Calculated properties

1. HfMg₂O₆Si in R3, #146: mBJ (remark: doubtful) harmonic mean of the directional hole effective masses 3.266 m0
2. orthorhombic ZnSiN2 in Pna21: r2SCAN+rVV10 electron band mass 0.34 m0
3. HfO₄Si in I4₁/amd, #141, uniaxial [100] strain of +1.2%: HSE06@PBE calculated energy gap 7.2 eV; vs expt.: unstrained HfO4Si (amorphous): band gap 6.0 eV
4. HfNbSSeTe₂, free-standing 2D crystal, in-plane uniaxial ε = +4.8%, ⊥ shortest lattice translation, other dimensions kept constant: GGA-PBEsol ΔE vs. the undeformed cell 14.81 meV/atom, 2D uniaxial stress σ (positive in tension) 2.607 N/m
5. bismuth vanadium selenide (BiVSe₄) in P-6m2, #187: PBE+D3(BJ) mean density of states in a window of roughly ±0.2 eV centred on EF 0.524 states/eV per atom, spin polarization around the Fermi energy -7.28 %, highest spin magnetic moment among all atomic sites 0.996 μB
6. lead tin oxide (PbSn₂O₃) in P4/nmm, #129, uniaxial [001] strain of -0.75%: rev-vdW-DF2 lattice parameter a 3.902 Å, lattice parameter c 14.76 Å, ρ 7.282 g/cm³, nearest-neighbor distance averaged over all atoms 2.267 Å, smallest first-neighbour distance of oxygen 2.257 Å, distance from oxygen to the furthest atom in its first coordination sphere 2.314 Å
7. BiSb₃Te₆ in C2/m, #12: PBE+D3(BJ) formation enthalpy -0.2 eV/atom
8. Cd₂Se₂TeZn in Immm, #71: GGA-PBEsol lattice parameter a 3.935 Å, lattice parameter b 5.642 Å, lattice parameter c 12.15 Å, ρ 7.090 g/cm³, nearest-neighbor distance averaged over all atoms 2.758 Å
9. lead gallium sulfide (Pb₂Ga₂S₅) in P-3m1, #164: DFT-LDA formation enthalpy -0.6 eV/atom
10. GeHfO₆Ti in P3m1, #156: MACE-MPA-0 (machine-learned potential) (remark: without LO-TO splitting) highest Γ-point phonon frequency 580 cm^-1
11. O₃SiZn in C2/m, #12: vdW-DF (remark: doubtful: it includes the strain energy of another functional's geometry) formation enthalpy -2.2 eV/atom; vs expt.: O3SiZn (phase not stated): formation enthalpy -294.6 kcal/mol (298 K)
12. ordered Mg₁.₅Zn₀.₅SnO₄ in R-3m, #166, uniaxial [0001] strain of -0.8%: PET-OMat-S (machine-learned potential) atomic volume 12 Å^3/atom
13. L12 CuNi₃, pressurized to 2 GPa: r2SCAN meta-GGA (remark: doubtful) mean density of states in a window of roughly ±0.2 eV centred on EF 0.884 states/eV per atom, spin polarization around the Fermi energy -64.37 %
14. fluorite-type Ga₂Pt in Fm-3m, #225: GGA-PBEsol (remark: doubtful) ρ 10.65 g/cm³
15. 1T-Se₂Ta: DFT-LDA mean density of states in a window of roughly ±0.2 eV centred on EF 0.497 states/eV per atom, Fermi velocity averaged over the Fermi surface 5.613 10⁵ m/s
16. ordered Mg₀.₂₅Cd₀.₂₅Zn₀.₅O in Pm, #6, uniaxial [001] strain of +2%: DFT-LDA atomic volume 12 Å^3/atom
17. ordered In₀.₅Ga₀.₅As₀.₅Sb₀.₅ in R3m, #160, (0001)-plane biaxial strain: +3%: DFT-LDA atomic volume 29 Å^3/atom
18. AgO4I in I-42m, -0.5% biaxial strain in the (001) plane: PBE+D3(BJ) atomic volume 16 Å^3/atom; vs expt.: unstrained AgO4I (I41/a): volume 14.51 Å³/atom (diffraction)
19. chromium nitride (CrN) in I4/mmm, #139, (001)-plane biaxial strain: -1.2%: r2SCAN meta-GGA magnetic moment per atom 0.0 μB/atom
20. tin lead oxide (Sn₅Pb₃O₈) in P4mm, #99: DFT-LDA (remark: doubtful: it includes the strain energy of another functional's geometry) formation enthalpy -1.4 eV/atom
21. ordered AlAs₀.₅Sb₀.₅ in P3m1, #156: r2SCAN meta-GGA ρ 3.985 g/cm³, nearest-neighbor distance averaged over all atoms 2.522 Å, lattice parameter a 4.180 Å, lattice parameter c 6.903 Å, Al-site bond length averaged over the 4 nearest neighbours 2.571 Å
22. Ti-Ta-Nb-Co compound Ti₂Ta₂NbCo₅ in P4/mmm, #123, (110)-plane biaxial strain: +3%: GGA-PBEsol lattice parameter a 2.800 Å, lattice parameter c 17.17 Å, ρ 10.46 g/cm³, nearest-neighbor distance averaged over all atoms 2.531 Å, smallest first-neighbour distance of cobalt 2.451 Å, lattice strain perpendicular to the (110) planes -4.394 %
23. In₆NP₅ in C222, #21: mBJ harmonic mean of the directional hole effective masses 0.214 m0
24. CaO₆PbSnTi in I-4, #82: GGA-PBE ρ 6.651 g/cm³, nearest-neighbor distance averaged over all atoms 2.104 Å, lattice parameter a 5.599 Å, lattice parameter c 8.120 Å, Pb-site bond length averaged over the 12 nearest neighbours 2.842 Å
25. MnFe2Ni in P4/mmm: CHGNet 0.3.0 (machine-learned potential) atomic volume 11 Å^3/atom
26. W4GaSe8 in F-43m: r2SCAN meta-GGA (remark: doubtful: it includes the strain energy of another functional's geometry) formation enthalpy -0.5 eV/atom
27. ordered SnS₀.₂Se₀.₄Te₀.₄ in Imm2, #44: PET-MAD-S 1.6 (machine-learned potential) formation enthalpy -0.3 eV/atom
28. Rh in Fm-3m: GFN1-xTB (tight binding) atomic volume 14 Å^3/atom; vs expt.: volume 13.75 Å³/atom (diffraction)
29. AsIn₄N₃ in Amm2, #38, (010) biaxial strain, ε∥ = +2%, ε⊥ = 0: LAK mean density of states in a window of roughly ±0.2 eV centred on EF 0.102 states/eV per atom
30. Ti2CN in R-3m, +4.5% uniaxial strain along [1-100], other dimensions held: GFN1-xTB (tight binding) ΔE vs. the undeformed cell 24.26 meV/atom, axial stress under uniaxial loading (tensile positive) 16.20 GPa
31. HfO₆PbSnTi in F-43m, #216: GGA-PBE (remark: doubtful: it includes the strain energy of another functional's geometry) formation enthalpy -2.4 eV/atom
32. yttrium aluminum indium nitride (YAl₃InN₅) in Imm2, #44: WC (remark: doubtful: it includes the strain energy of another functional's geometry) formation enthalpy -1.0 eV/atom